Computed values

[r2SCAN+U] CaMn2O4 in Fddd: electrons per atom (filled shells, Mn 3d) = 4.9, band centre from the valence band top (filled shells, Mn 3d) = -3.29 eV, electrons per atom (filled shells, O 2p) = 5.1, band centre from the valence band top (filled shells, O 2p) = -2.81 eV
[r2SCAN] MgPt6Zn8 in R-3: energy of formation = -0.5 eV/atom
[r2SCAN] CaYIrO6 in P-31c: site moments (Ir) = 0.78 μB, site moments (O) = 0.12 μB
[r2SCAN+rVV10] Tl3La2TmS6 in C2/m: volume = 28 Å³/atom
[r2SCAN] CaLa2Zn8 in Immm: nearest neighbours (Zn–Zn) = 2.49 Å, nearest neighbours (Ca–Zn) = 3.12 Å, nearest neighbours (La–Zn) = 3.12 Å
[r2SCAN] Co2Pd2Pt in Immm: energy of formation = 0.0 eV/atom
[r2SCAN+rVV10] La2AlSe in Cmcm: interband ε2 (3 eV) = 5.5, interband ε2 (5 eV) = 7.9
[r2SCAN] Sc6PtGa5 in Cmmm: computed band gap with spin-orbit coupling = 0.00 eV
[r2SCAN+rVV10] C13H8Br2O in Ccc2: electron density of states mass = 5.3 m_e, effective density of conduction states at 300 K = 3.1e+20 per cm³, distance to the next conduction band = 0.03 eV, hole mass = 12 m_e, hole density of states mass = 8.4 m_e, effective density of valence states at 300 K = 6.1e+20 per cm³
[r2SCAN] Au4In2Ga in Cmcm: reflectance (450 nm) = 72 %, reflectance (550 nm) = 75 %, reflectance (633 nm) = 76 %, reflectance (650 nm) = 76 %
[r2SCAN] Ti2Zn2Sn in Cmmm: states at Fermi level with spin-orbit coupling = 0.41 per eV per atom
[r2SCAN] SrNiZn2Ga in P4/mmm: nearest neighbours (Ni–Ga) = 2.28 Å, nearest neighbours (Ni–Zn) = 2.33 Å, nearest neighbours (Sr–Zn) = 3.26 Å
[r2SCAN+U] SrCr(PO4)2 in C2/m: gap slope with pressure = 23.4 meV/GPa, computed gap slope with log volume = -1.65 eV, computed least direct gap slope with log volume = -1.13 eV, log moment slope with log volume = 0.39, hydrostatic bulk modulus = 70.7 GPa
[r2SCAN] Pd4Au3Ga2 in C2/m: unscreened plasma energy of free electrons = 5.96 eV, least unscreened plasma energy over polarisations = 4.19 eV, plasmonic quality −ε1/ε2 at 633 nm = 0.65, sunlight absorbed by an opaque piece = 34 %, daylight through a 10 nm film = 35 %, width of hyperbolic range = 0.00 eV
[r2SCAN+rVV10 shifted to the HSE06 gap] Mg4Te3S in Pmn21: refractive index at long wavelengths = 2.23, electronic permittivity = 4.98, refractive index at 589 nm = 2.35, birefringence at long wavelengths = 0.025, birefringence at 589 nm = 0.034, Abbe number = 14
[r2SCAN+U] SrCu3Ti4O12 in Im-3: net moment = 0.0 μB/atom
[r2SCAN+rVV10] Cs2Hg3S4 in Ibam: energy above hull = 0.0 meV/atom, cohesive energy = 2.54 eV/atom, density = 6.33 g/cm³, formation energy with spin-orbit coupling = -0.759 eV/atom
[r2SCAN] BaCrN3 in Cmcm: nearest neighbours (N–N) = 1.29 Å, nearest neighbours (Cr–N) = 1.78 Å, nearest neighbours (Ba–N) = 2.86 Å
[r2SCAN] NdRu2B2 in Fddd: quadrupole coupling size (B) = 1.11 MHz, highest NQR line (B) = 0.596 MHz
[r2SCAN] ZrPt6In in P4/mmm: interband ε2 (3 eV) = 20, interband ε2 (5 eV) = 9.0
[r2SCAN] Ga2(SeO3)3 in P63/m: electrons per atom (filled shells, Ga 4s) = 0.5, band centre from the valence band top (filled shells, Ga 4s) = -6.23 eV, electrons per atom (filled shells, Ga 4p) = 0.8, band centre from the valence band top (filled shells, Ga 4p) = -4.31 eV, electrons per atom (filled shells, Se 4p) = 2.1, band centre from the valence band top (filled shells, Se 4p) = -4.46 eV
[r2SCAN] Ca2Pd3Sn2 in R3m: wavelength (dip in reflectance) = 630 nm, reflectance (dip in reflectance) = 38 %
[r2SCAN] hcp Zn in P63/mmc: elastic constant (C11) = 201 GPa, elastic constant (C12) = 49.7 GPa, elastic constant (C13) = 66.8 GPa, elastic constant (C33) = 67.3 GPa, elastic constant (C44) = 47.0 GPa; vs expt.: C11 161 GPa (hcp), C12 36.4 GPa (single crystal, 300 K), C13 50.1 GPa (hcp, single crystal, 298 K), C33 63.5 GPa (hexagonal, single crystal, 298 K), C44 38 GPa (298 K, shear modulus on the basal plane)
[r2SCAN+rVV10] Ba2PoO in P4/nmm: distance to the next valence band = 0.00 eV
[r2SCAN + spin-orbit coupling] Mn3AuN in Pm-3m: spin magnetisation = 1.96 T
[r2SCAN] Ba2P6O17 in P21: nearest neighbours (P–O) = 1.46 Å, nearest neighbours (Ba–O) = 2.63 Å
[r2SCAN] Sc3Pt4In4 in Immm: field gradient Vzz (In) = -10.9 ×10²¹ V/m², field gradient's asymmetry (In) = 0.70, quadrupole coupling size (In) = 203 MHz, highest NQR line (In) = 32.4 MHz
[r2SCAN] MgPd6Ag2 in P42/mnm: energy of formation = -0.2 eV/atom
[r2SCAN] SrPd9Ge3 in C2/m: mean interband ε2 from 800 to 2500 nm = 42
[r2SCAN] MgZrCoPt in F-43m: sizes of spin moments (with spin-orbit coupling, Co) = 1.61 μB
[r2SCAN] HfZrMoPd in P4mm: interband ε2 (0.5 eV) = 64, interband ε2 (0.75 eV) = 53, interband ε2 (1 eV) = 44, interband ε2 (1.25 eV) = 33, interband ε2 (1.5 eV) = 25, interband ε2 (2 eV) = 23
[r2SCAN] CaMg5Ag2 in Immm: computed band gap = 0.0 eV